| Formula | Symmetry | Case | expt. | Theory | Volume per atom [Å³ per atom] |
|---|---|---|---|---|---|
| LaFe5O12 | P-31m | - | - | DFT (r2SCAN) | 10.5 |
| NaAlSe2 | I-4 | treated as non-magnetic | NaAlSe2 (C2/c): volume 24.88 Å³/atom (diffraction) | r2SCAN+rVV10 | 26.8 |
| Ba2ZnP2 | Ibam | - | - | DFT (r2SCAN) | 28.7 |
| SrO | P3m1 | - | SrO (Fm-3m): volume 17.18 Å³/atom (diffraction) | DFT (r2SCAN) | 19.1 |